Benchmark for Gd3Ni (Pnma)

Volume
- calculated, r2SCAN meta-GGA: 27.28 Å³/atom
- calculated, DFT (PBE): 26.86 Å³/atom
- lab: 26.74 Å³/atom (diffraction)